| Formula | Space group | Case | Theory | Remark | Result | measured |
|---|---|---|---|---|---|---|
| Au3Tm | No. 59 | - | SCAN | - | length of lattice vector a 4.950 Å; b lattice parameter 5.983 Å; unit-cell parameter c 5.044 Å | a = 5.068, b = 6.03, c = 4.93 Å (diffraction, on the paper's own axes) |
| titanite-type CaSi2O5 | C2/c | - | AM05, Reuss's bound, as under hydrostatic pressure | - | K_0 159 GPa | bulk modulus = 178.2 GPa (titanite structure, A2/a, isothermal, high-pressure phase, K' fixed at 4, high-pressure X-ray diffraction) |
| HgIn2Se4 | No. 82 | - | hybrid DFT (HSE06) | - | calculated band gap 1.50 eV | band gap = 1.45 eV |
| Nd2Te3 | Pnma | on the r2SCAN+rVV10 structure | G₀W₀@r2SCAN | 4f levels left out | calculated band gap 0.71 eV | Nd2Te3 (Th3P4 type, I-43d): band gap = 0.6 eV |
| Mn3O4 | No. 141 | - | vdW-DF-cx | - | K_0 132 GPa | bulk modulus = 137 GPa (hausmannite, powder, isothermal, pressure derivative assumed 4, static compression) |
| spinel S4Sc2Zn | - | single point on the r2SCAN geometry | G₀W₀@r2SCAN | - | calculated band gap 2.07 eV | band gap = 2.07 eV (powder, diffuse reflectance) |
| Bi3CsSe5 | No. 62 | - | r2SCAN+rVV10 | - | heat of formation -0.68 eV/atom | - |
| cubic O3Y2 | - | - | DFT (r2SCAN) | - | cohesive energy (E_c) 7.22 eV/atom | cohesive energy = 6.92 eV per atom |
| orthorhombic GdO3Sc | - | - | DFT (r2SCAN) | - | cell volume per atom 12.6 A^3/atom | volume = 12.47 Å³/atom (diffraction) |
| Cl2Hg | No. 62 | - | PET-MAD (a learned potential that was trained on r2SCAN), at its own relaxed structure and not DFT's | - | cell volume per atom 28.7 A^3/atom | volume = 27.37 Å³/atom (diffraction) |
| Sr2CdGe2OS6 | P-421m | - | LAK | - | length of lattice vector a 9.749 Å; unit-cell parameter c 6.298 Å | a = 9.592 Å (tetragonal) |
| CsLu7Se11 | No. 64 | - | DFT (LDA) | - | calculated band gap 1.08 eV | - |
| B5BaKO9 | No. 14 | single point on the r2SCAN geometry | LAK | - | calculated minimum direct energy gap 5.30 eV | - |
| rock-salt BaO | Fm-3m | on the r2SCAN structure | DD-RSH-CAM with spin-orbit coupling | - | calculated minimum direct energy gap 4.55 eV | smallest direct gap = 3.98 eV (NaCl type, single crystal, 2 K, direct gap at X point) |
| rhombohedral Cl3CsGe | - | after r2SCAN+rVV10 structural relaxation | G₀W₀@HSE06 | - | calculated minimum direct energy gap 3.53 eV | - |
| Cl3V | No. 148 | - | r2SCAN0 | - | net magnetization 0.50 μ_B/atom | - |
| Nb | Im-3m | - | LAK | - | speed of sound for longitudinal waves 4.86 km/s; S-wave velocity V_S 1.72 km/s; T_Debye 211 K | longitudinal speed of sound = 4.92 km/s (polycrystal, 293 K), transverse speed of sound = 2092 m/s (293 K), Debye temperature = 275 K (compiled low-temperature limit) |
| FeB-type BMn | No. 62 | - | DFT (r2SCAN) | - | cell volume per atom 8.3 A^3/atom | volume = 8.58 Å³/atom (diffraction) |
| monoclinic CuF2 | No. 14 | - | LAK | - | calculated minimum direct energy gap 1.84 eV | - |
| Cu2RbS4V | No. 40 | - | rev-vdW-DF2 | - | length of lattice vector a 7.326 Å; b lattice parameter 18.115 Å; unit-cell parameter c 5.388 Å | a = 7.382, b = 18.187, c = 5.413 Å (293 K, diffraction, on the paper's own axes) |
| triclinic MoO4Zn | - | - | r2SCAN+D3 | D3 may have made this false | length of lattice vector a 6.927 Å; b lattice parameter 8.315 Å; unit-cell parameter c 9.623 Å; α 96.50 degrees; β angle 107.08 degrees; interaxial angle gamma 101.57 degrees | - |
| Cr5Ge3 | No. 140 | - | optB86b-vdW | - | heat of formation 0.01 eV/atom | - |
| B6Ce | No. 221 | - | SCAN | - | cell volume per atom 10.0 A^3/atom | volume = 10.16 Å³/atom (338 K, diffraction) |
| CSnTi2 MAX phase | No. 194 | - | BEEF-vdW | - | polycrystalline shear modulus G 92.8 GPa; tensile modulus (isotropic) 226 GPa; isotropic Poisson's ratio 0.219; second-order elastic constant C11 257 GPa; second-order elastic constant C12 79.3 GPa; second-order elastic constant C13 69.5 GPa | shear modulus = 83.9 GPa, Young's modulus = 207.4 GPa, Poisson's ratio = 0.24 |